DFT results

Calculations on Cs2NbI6 in #225 (-1.2% biaxial strain in the (110) plane) with PET-OMAD-S (machine-learned potential) yield a strain energy of 1.016 meV atom⁻¹ and an average in-plane stress (tensile positive) of -0.349 GPa. With LAK, we obtain for BaYLiSe3 in #11 an effective mass of electrons of 0.47 m0. Calculations on NaAg2AlF6 in #225 with PBEsol yield a reciprocal of the direction-averaged inverse hole effective mass of 3.417 m0. Calculations on TiMoCo5Pt in #25 with PBEsol (remark: without LO-TO splitting) yield a highest-frequency Γ mode without LO–TO splitting of 281 1/cm. With LDA, we obtain for Ge6SnSe8 in #148 (remark: doubtful: it includes the strain energy of another functional's geometry) a formation energy of -0.17 eV/atom. With PBEsol, we obtain for NbV2Si in #40 (+1% biaxial strain in the (100) plane, other dimensions held) a calculated energy band gap of 0.00 eV. Calculations on Ag2CdSiS2Se2 in #5 with mBJ yield an effective mass of electrons of 0.25 m0. Calculations on TiNb2 in Cmcm (-2% biaxial strain in the (100) plane) with r²SCAN yield a calculated energy band gap of 0.00 eV. Calculations on C10H10Cl4N2Pt in #12 (at 1 GPa) with HISS yield a calculated energy band gap of 2.58 eV. Calculations on CsRbLiSb in P21/m with mBEEF yield a formation energy of -0.55 eV/atom. With r²SCAN+D3(BJ), we obtain for C5H13O3P in #14 (at 1 GPa) a volume of 8.2 Å^3/atom. In the lab, C5H13O3P (P21/c) at ambient pressure shows a volume of 8.98 Å³/atom (100 K, diffraction). Calculations on C6H5NO3 in #11 with PET-OMAD-S+D3(BJ) (machine-learned potential) yield a volume of 9.6 Å^3/atom. In the lab, it shows a volume of 9.91 Å³/atom (125 K, diffraction).